Within r2SCAN, of the electrons alone, at long wavelengths, WCdSr$_{2}$O$_{6}$ [P2$_{1}$/c] is found to have a refractive index n of 2.083 and a n$_{max}$ − n$_{min}$ of 0.016. Within r2SCAN+rVV10, Pb$_{3}$BaF$_{12}$ [Cm] is found to have a density of 7.37 g/cc, a decomposition energy ΔE$_{d}$ (compound minus competing phases) of 9 meV/atom and a cohesion energy of 4.06 eV/atom. Within DFT (PBEsol), Al$_{9}$Si [P4/m] is found to have a mean linear thermal expansion coefficient at 300 K (full QHA, PBEsol) of 26.5 ×10⁻⁶ K⁻¹, a PBEsol percentage of the other modes' thermal expansion cancelled at 300 K by phonons that stiffen on expansion of 0.0 % and a PBEsol thermal expansion mismatch with 21 × 10⁻⁶/K (average linear coefficient at 300 K) of 1.9 ×10⁻⁶ K⁻¹. Within HSE06+D3, Hg$_{2}$BrF$_{3}$ [Cm] is found to have a heat of formation of -1.21 eV/atom. Within G0W0 with spin-orbit coupling, beta-rubidium silanide is found to have a computed energy band gap of 3.85 eV. RuMoY$_{2}$B$_{4}$ [Pmn2$_{1}$] was studied in DFT (PBE), where its magnetic moment equals 0.00 μB per atom. Dy$_{2}$O$_{2}$Te (dysprosium oxytelluride) [I4/mmm] was studied in r2SCAN meta-GGA, where its average volume per atom equals 19.1 Å^3/atom. When it is measured, the volume is 19.09 Å³/atom (diffraction). SnLu$_{2}$I$_{2}$ [P$\bar{3}$m1] was studied in optB86b-vdW, where its density equals 7.23 g/cc, its decomposition energy ΔE$_{d}$ (compound minus competing phases) equals 30 meV/atom and its D(E$_{F}$) equals 0.17 per eV per atom. Within r2SCAN+rVV10, BiLu$_{2}$O$_{2}$ [I4/mmm] is found to have a density of 10.49 g/cc, a decomposition energy ΔE$_{d}$ (compound minus competing phases) of -59 meV/atom, a cohesion energy of 6.40 eV/atom and a D(E$_{F}$) of 0.11 per eV per atom. Within r2SCAN+D4, Al$_{3}$AsO$_{6}$ [P$\bar{3}$] is found to have a magnetic moment of 0.00 μB per atom. Ag$_{2}$PtLi$_{2}$ [R$\bar{3}$m] was studied in r2SCAN meta-GGA, where its r2SCAN electron-phonon resistivity at 300 K in the lowest-resistivity direction equals 2.91 micro-ohm cm, its resistivity anisotropy ρ$_{max}$/ρ$_{min}$ (r2SCAN) equals 6.59, its Ziman resistivity ρ$_{e}$-ph at T = 77 K (r²SCAN) equals 0.73 micro-ohm cm, its temperature coefficient of the phonon-limited resistivity at 300 K in r2SCAN equals 0.362 % per K, its r2SCAN Drude scattering time τ at 300 K equals 23.7 fs and its plasma energy ħω_p (r2SCAN) equals 7.13 eV. Within HSE06 hybrid DFT, Hg$_{2}$GeO$_{4}$ [Fddd] is found to have a computed minimum direct band gap of 2.84 eV, a density of 8.10 g/cc and a decomposition energy ΔE$_{d}$ (compound minus competing phases) of -6 meV/atom. TaSeS [P21/m] was studied in r2SCAN, for the best-conducting or the mean polarisation, where its first plasmon energy E$_{p}$ (best-conducting or mean polarisation) equals 21.01 eV. Ir$_{3}$RuAcCa [R3m] was studied in anisotropic Eliashberg theory in PBEsol, where its T$_{c}$ obtained by solving the anisotropic Eliashberg equations equals 10.0 K. AgO [P42/mmc] was studied in HSE06 hybrid DFT, where its density equals 7.05 g/cc. In experiments on AgO (P21/c), the density is 7.483 g/cm³ (298 K). GeTe$_{3}$I$_{2}$ [P$\bar{3}$m1] was studied in r2SCAN+rVV10, where its magnetic moment equals 0.00 μB per atom. Hf$_{3}$K$_{2}$Se$_{6}$ [C2/m] was studied in r2SCAN+rVV10, where its lowest plasma energy ħω_p over all polarisations equals 0.72 eV, its α$_{sol}$ (flat surface) equals 66 %, its quasi-static Q$_{LSPR}$ (−ε$_{1}$/ε$_{2}$) at 633 nm equals 0.00, its optical reflectance for 633 nm light equals 16 % and its T$_{vis}$ (10 nm film) equals 71 %. PbBi$_{2}$O$_{6}$Te [Cmc2$_{1}$] was studied in DD-RSH-CAM with spin-orbit coupling, where its computed DD-RSH-CAM minimum direct gap minus fundamental gap equals 0.18 eV. Within r2SCAN meta-GGA, Zn$_{2}$PtTi [F$\bar{4}$3m] is found to have a density of 10.67 g/cc, a decomposition energy ΔE$_{d}$ (compound minus competing phases) of 10 meV/atom, a cohesion energy of 3.93 eV/atom and a D(E$_{F}$) of 0.38 per eV per atom. InBiTe$_{3}$ [P2$_{1}$/m] was studied in r2SCAN+rVV10, where its average volume per atom equals 33.2 Å^3/atom. BiBr$_{3}$ (bismuth tribromide) [R$\bar{3}$] was studied in r2SCAN+rVV10, where its total (electronic + ionic) dielectric constant equals 11.7. HgPd$_{3}$KS$_{2}$ [R$\bar{3}$m] was studied in DFT (PBEsol), where its ρ(300 K) equals 8.3 micro-ohm cm. Within r2SCAN+rVV10, hexagonal cadmium(II) hydroxide is found to have a maximum eigenvalue of the hole effective-mass tensor of 1.93 m₀, a vertical energy spacing from the valence band edge to the next band below of 2.33 eV, a closest approach in energy of the next band to the lowest conduction band in the vicinity of the CBM of 4.42 eV, a closest approach in energy of the top valence band to the next lower band around the VBM of 0.00 eV and an average in-plane hole effective mass of 1.01 m₀. CdHgSe$_{2}$ [P$\bar{4}$m2] was studied in r2SCAN+rVV10, where its computed energy band gap equals 0.14 eV.